Simulation summary

We ran PBE+D3(BJ) on SnGe3 (space group R3m) (+2% equibiaxial strain in (11-20), other strain components zero) and found that its density of electronic states g(E) within roughly 0.2 eV on either side of the Fermi level is 0.080 states/eV per atom, its ΔE vs. the undeformed cell is 7.839 meV/atom and its mean in-plane stress σ∥ (positive = tensile) is 2.254 GPa.

When cubic perovskite RuSrO3 is calculated with GGA-PBEsol, the density of electronic states g(E) within roughly 0.2 eV on either side of the Fermi level is 0.542 states/eV per atom, the spin polarization near the Fermi level is 6.12 % and the maximum local spin moment is 0.987 Bohr magnetons. Experiment gives RuSrO3 (Pnma) an ordered moment of 1.4 μB (for Ru, neutron powder diffraction).

When AlCrCSi (space group R3m) (at 6 GPa) is calculated with PW91, the density of electronic states g(E) within roughly 0.2 eV on either side of the Fermi level is 0.598 states/eV per atom, the mean Fermi speed is 2.627 10⁵ m/s, the spin polarization near the Fermi level is 2.22 % and the maximum local spin moment is 0.501 Bohr magnetons.

We ran LAK on Ti2SiGe (space group C2/m) and found that its density of electronic states g(E) within roughly 0.2 eV on either side of the Fermi level is 0.513 states/eV per atom and its mean Fermi speed is 3.648 10⁵ m/s.

When face-centered cubic Pd is calculated with GGA-PBE, the density of electronic states g(E) within roughly 0.2 eV on either side of the Fermi level is 2.103 states/eV per atom and the mean Fermi speed is 2.926 10⁵ m/s.

We ran SCAN on TaSi2 (space group I4/mmm) and found that its density of electronic states g(E) within roughly 0.2 eV on either side of the Fermi level is 0.271 states/eV per atom.

When SnCuNi2 (space group F-43m) (P = 1.5 GPa) is calculated with LDA, the density of electronic states g(E) within roughly 0.2 eV on either side of the Fermi level is 0.543 states/eV per atom and the mean Fermi speed is 6.257 10⁵ m/s.

We ran GGA-PBE on B2 RuTi and found that its density of electronic states g(E) within roughly 0.2 eV on either side of the Fermi level is 0.272 states/eV per atom.

We ran PBE+D3(BJ) on WC-type MoN (space group P-6m2) and found that its density of electronic states g(E) within roughly 0.2 eV on either side of the Fermi level is 0.541 states/eV per atom, its mean Fermi speed is 6.342 10⁵ m/s and its relative total energy (P63mc phase taken as zero) is 102.8 meV/atom.

We ran r²SCAN on MoTiZr2N4 (space group I-4m2) (+2% equibiaxial strain in (001)) and found that its density of electronic states g(E) within roughly 0.2 eV on either side of the Fermi level is 0.562 states/eV per atom, its ΔE vs. the undeformed cell is 16.41 meV/atom and its mean in-plane stress σ∥ (positive = tensile) is 11.38 GPa.

When FeRuV2 (space group P4/mmm) (+1.6% equibiaxial strain in (100), other strain components zero) is calculated with LAK (remark: doubtful), the density of electronic states g(E) within roughly 0.2 eV on either side of the Fermi level is 1.000 states/eV per atom, the spin polarization near the Fermi level is -9.47 % and the maximum local spin moment is 2.485 Bohr magnetons.

We ran GGA-PBEsol on Ni3Si (space group Pm-3m) (+2.4% equibiaxial strain in (111)) (remark: doubtful) and found that its density of electronic states g(E) within roughly 0.2 eV on either side of the Fermi level is 0.468 states/eV per atom.